DFT results

BLYP run on NaYO2 (P63/mmc) finished: atomic volume = 14.8 Å^3/atom [measured: NaYO2 (C2/c): volume 13.62 Å³/atom (diffraction)]
BLYP run on LN-type zinc metastannate, +3% biaxial strain in the (11-20) plane finished: atomic volume = 12.6 Å^3/atom
r2SCAN meta-GGA run on lanthanum silver telluride (LaAgTe) (P4/nmm), +0.75% uniaxial strain along [100] finished: atomic volume = 29.8 Å^3/atom
MACE-MPA-0 (machine-learned potential) run on cesium lithium phosphide (Cs3Li3P2) (R-3m) finished: atomic volume = 32.4 Å^3/atom
DFT-LDA run on intermetallic MgPt2 (P-62m) finished: atomic volume = 14.8 Å^3/atom
HSE06+D3 run on LaFClI (R3m), -0.75% biaxial strain in the (0001) plane finished: atomic volume = 28.1 Å^3/atom
r2SCAN meta-GGA run on Si2GeSn (P3m1), -3% biaxial strain in the (10-10) plane finished: atomic volume = 23.1 Å^3/atom
PET-OMat-S (machine-learned potential) run on intermetallic LaPtCu2 (R3m) finished: atomic volume = 19.7 Å^3/atom
rVV10 run on thallium fluoride (P4/nmm), at 0.5 GPa finished: atomic volume = 21.1 Å^3/atom [measured: TlF (P4/nmm) at ambient pressure: volume 21.91 Å³/atom (diffraction)]
DFT (PBEsol) run on Mg2SiO4 (P-3m1) finished: atomic volume = 10.5 Å^3/atom [measured: Mg2SiO4 (Pnma): volume 10.36 Å³/atom (295 K, diffraction)]
HSE06+D3(BJ) run on 1T-platinum diselenide (P-3m1) (remark: doubtful: it relaxed to a cell whose proportions differ from the given one's by over 8%) finished: atomic volume = 19.1 Å^3/atom [measured: volume 20.18 Å³/atom (diffraction)]
revPBE0 run on Hg4MgZnSe4Te2 (C222) finished: atomic volume = 30.2 Å^3/atom